Computed values

formula & space group & experiment & method & result \\
\hline
CuGaMg$_6$ & I4/mmm & - & SevenNet-0 (machine-learned potential) & second-order elastic constant C$_{44}$ 15.03 GPa; Hill-averaged Poisson ratio 0.389; polycrystalline longitudinal sound velocity 4.606 km s⁻¹; S-wave velocity of the polycrystalline material 1.964 km s⁻¹; Θ$_D$ (elastic) 243.4 K \\
BiNaO$_6$Sn$_2$ & R3 & - & SevenNet-0 (machine-learned potential) & second-order elastic constant C$_{44}$ 60.42 GPa; Hill-averaged Poisson ratio 0.287; polycrystalline longitudinal sound velocity 5.277 km s⁻¹; S-wave velocity of the polycrystalline material 2.886 km s⁻¹; Θ$_D$ (elastic) 402.6 K \\
AgSn2Sb & R-3m & - & PET-OMat-S (machine-learned potential) & second-order elastic constant C$_{44}$ 30.25 GPa; Hill-averaged Poisson ratio 0.330; polycrystalline longitudinal sound velocity 3.027 km s⁻¹; S-wave velocity of the polycrystalline material 1.526 km s⁻¹; Θ$_D$ (elastic) 169.9 K \\
ordered Ga$_{0.2}$Al$_{0.8}$Sb & I$\bar{4}$ & - & PET-MAD-S 1.6 (machine-learned potential) & second-order elastic constant C$_{44}$ 35.09 GPa; Hill-averaged Poisson ratio 0.278; Vickers hardness H$_V$ from an empirical formula 3.980 GPa; polycrystalline longitudinal sound velocity 4.394 km s⁻¹; S-wave velocity of the polycrystalline material 2.437 km s⁻¹; Θ$_D$ (elastic) 261.8 K \\
AgInO$_4$Zn$_2$ & I$\bar{4}$2m & - & DFT (PBEsol) & second-order elastic constant C$_{44}$ 0.69 GPa; Hill-averaged Poisson ratio 0.472 \\
LiNiPbSc & F$\bar{4}$3m & - & DFT (r2SCAN) & second-order elastic constant C$_{44}$ 71.53 GPa; Hill-averaged Poisson ratio 0.235; polycrystalline longitudinal sound velocity 4.526 km s⁻¹; S-wave velocity of the polycrystalline material 2.663 km s⁻¹; Θ$_D$ (elastic) 347.0 K \\
HfRuRh2B & P4/mmm & - & MACE-MPA-0 (machine-learned potential) & second-order elastic constant C$_{44}$ 101.4 GPa; Hill-averaged Poisson ratio 0.301; polycrystalline longitudinal sound velocity 5.737 km s⁻¹; S-wave velocity of the polycrystalline material 3.063 km s⁻¹; Θ$_D$ (elastic) 423.8 K \\
As$_2$HfLa & R$\bar{3}$m & - & MACE-MPA-0 (machine-learned potential) & second-order elastic constant C$_{44}$ 76.67 GPa; Hill-averaged Poisson ratio 0.242; polycrystalline longitudinal sound velocity 4.497 km s⁻¹; S-wave velocity of the polycrystalline material 2.625 km s⁻¹; Θ$_D$ (elastic) 300.8 K \\
BiKNa$_2$O$_4$ & I$\bar{4}$2m & - & PET-OMAD-S (machine-learned potential) & second-order elastic constant C$_{44}$ 15.22 GPa; Hill-averaged Poisson ratio 0.329; polycrystalline longitudinal sound velocity 3.474 km s⁻¹; S-wave velocity of the polycrystalline material 1.755 km s⁻¹; Θ$_D$ (elastic) 227.3 K \\
NTaV & P31m & - & MACE-MPA-0 (machine-learned potential) & second-order elastic constant C$_{44}$ 86.53 GPa; Hill-averaged Poisson ratio 0.341; polycrystalline longitudinal sound velocity 5.737 km s⁻¹; S-wave velocity of the polycrystalline material 2.821 km s⁻¹; Θ$_D$ (elastic) 410.3 K \\
WGeSi & P4/mmm & - & PET-OMat-S (machine-learned potential) & second-order elastic constant C$_{44}$ 143.7 GPa; Hill-averaged Poisson ratio 0.199; polycrystalline longitudinal sound velocity 5.921 km s⁻¹; S-wave velocity of the polycrystalline material 3.628 km s⁻¹; Θ$_D$ (elastic) 488.8 K \\
InNiScZn & F$\bar{4}$3m & - & optPBE-vdW & second-order elastic constant C$_{44}$ 57.32 GPa; Hill-averaged Poisson ratio 0.338; polycrystalline longitudinal sound velocity 4.443 km s⁻¹; S-wave velocity of the polycrystalline material 2.196 km s⁻¹; Θ$_D$ (elastic) 286.3 K \\
As$_2$HfNi$_2$ & P$\bar{3}$m1 & - & PET-OMat-S (machine-learned potential) & second-order elastic constant C$_{44}$ 3.58 GPa; Hill-averaged Poisson ratio 0.439 \\
stannite Cu2ZnSiS4 & I-42m & - & PET-OMAD-S (machine-learned potential) & second-order elastic constant C$_{44}$ 50.53 GPa; Hill-averaged Poisson ratio 0.322; polycrystalline longitudinal sound velocity 5.736 km s⁻¹; S-wave velocity of the polycrystalline material 2.936 km s⁻¹; Θ$_D$ (elastic) 376.9 K \\
Au$_2$MoPd$_2$ & P$\bar{3}$m1 & - & SevenNet-l3i5 (machine-learned potential) & second-order elastic constant C$_{44}$ 13.64 GPa; Hill-averaged Poisson ratio 0.422; polycrystalline longitudinal sound velocity 3.464 km s⁻¹; S-wave velocity of the polycrystalline material 1.275 km s⁻¹; Θ$_D$ (elastic) 169.3 K \\
CuAu-ordered CuInS$_2$ & - & CuInS2 (I-42d): Debye temperature = 273 K (calorimetric, low-temperature heat capacity) & DFT-LDA & second-order elastic constant C$_{44}$ 38.46 GPa; Hill-averaged Poisson ratio 0.348; polycrystalline longitudinal sound velocity 4.956 km s⁻¹; S-wave velocity of the polycrystalline material 2.391 km s⁻¹; Θ$_D$ (elastic) 294.3 K \\
Al$_2$ScZr$_3$ & P$\bar{4}$m2 & - & MACE-MPA-0 (machine-learned potential) & second-order elastic constant C$_{44}$ 3.62 GPa; Hill-averaged Poisson ratio 0.419 \\
InNiSn & F$\bar{4}$3m & - & HSEsol & second-order elastic constant C$_{44}$ 45.50 GPa; Hill-averaged Poisson ratio 0.299; polycrystalline longitudinal sound velocity 4.453 km s⁻¹; S-wave velocity of the polycrystalline material 2.382 km s⁻¹; Θ$_D$ (elastic) 297.8 K \\
Rh & Fm$\bar{3}$m & C44 = 184 GPa (single crystal), Poisson's ratio = 0.26 (fcc, 298 K, annealed), longitudinal speed of sound = 6190 m/s, transverse speed of sound = 3.64 km/s, Debye temperature = 478 K (from the low-temperature heat capacity, on a sample of 99.98% purity) & DFT (r2SCAN) & second-order elastic constant C$_{44}$ 198.3 GPa; Hill-averaged Poisson ratio 0.258; polycrystalline longitudinal sound velocity 6.357 km s⁻¹; S-wave velocity of the polycrystalline material 3.632 km s⁻¹; Θ$_D$ (elastic) 501.3 K \\
Sn$_2$YZn & P4/mmm & - & HSEsol & second-order elastic constant C$_{44}$ 24.37 GPa; Hill-averaged Poisson ratio 0.344; polycrystalline longitudinal sound velocity 3.799 km s⁻¹; S-wave velocity of the polycrystalline material 1.854 km s⁻¹; Θ$_D$ (elastic) 220.0 K \\
Sn2PtS3Se3 & P3m1 & - & PET-OMat-S+D3(BJ) (machine-learned potential) & second-order elastic constant C$_{44}$ 14.70 GPa; Hill-averaged Poisson ratio 0.268 \\
Ir$_2$O$_6$Sr & P$\bar{3}$1m & - & MACE-MPA-0 (machine-learned potential) & second-order elastic constant C$_{44}$ 26.32 GPa; Hill-averaged Poisson ratio 0.339; polycrystalline longitudinal sound velocity 4.138 km s⁻¹; S-wave velocity of the polycrystalline material 2.045 km s⁻¹; Θ$_D$ (elastic) 279.4 K \\
Al$_3$W$_4$ & I4/mmm & - & PET-OMat-S (machine-learned potential) & second-order elastic constant C$_{44}$ 113.8 GPa; Hill-averaged Poisson ratio 0.299; polycrystalline longitudinal sound velocity 5.056 km s⁻¹; S-wave velocity of the polycrystalline material 2.709 km s⁻¹; Θ$_D$ (elastic) 359.8 K \\
N$_2$SiZn & R3m & - & SevenNet-l3i5+D3(BJ) (machine-learned potential) & second-order elastic constant C$_{44}$ 70.03 GPa; Hill-averaged Poisson ratio 0.310; polycrystalline longitudinal sound velocity 8.033 km s⁻¹; S-wave velocity of the polycrystalline material 4.216 km s⁻¹; Θ$_D$ (elastic) 641.6 K \\